Calculated properties

With MACE-MPA-0 (machine-learned potential), we obtain for Mg₅Cd₂Te₇ in R3m a bulk modulus B0 of 34 GPa.
Calculations on matlockite-type SrFI with r²SCAN yield a volumetric mass density of 4.679 g cm⁻³, a mean nearest-neighbour (NN) spacing of 2.817 Å, an a-axis length of 4.258 Å and a ⟨d⟩ from the Sr site to its 4 NNs of 2.514 Å. Experimentally, SrFI (P4/nmm) has a = 4.253 Å.
Calculations on Bi₄Al₃Ga in P-4m2 (on the lattice of GaAl3Sb4) with sX-LDA (remark: doubtful: the gap is so narrow that the bands may be crossed or inverted) yield a computed band gap of 0.07 eV.
With r²SCAN, we obtain for Ga₂S₂Se in I4₁md a formation energy per atom of -0.79 eV/atom.